Simulation summary

| compound | symmetry | theory | calculated energy band gap [eV] | lab value |
|---|---|---|---|---|
| rhombohedral Cu2As3P | R-3 | DFT-HSE06 | 0.0 | - |
| trigonal Pb2TeI2 | P3m1 | DFT-HSE06 | 1.8 | - |
| orthorhombic Sr2SnS3F2 | Pnma | DFT-HSE06 | 3.2 | Sr2SnS3F2 (orthorhombic): band gap 3.06 eV |
| orthorhombic CaSiN2 | Pca2_1 | DFT-HSE06 | 5.2 | CaSiN2 (Pbca): optical gap 4.5 eV (at an unstated temperature, by diffuse reflectance) |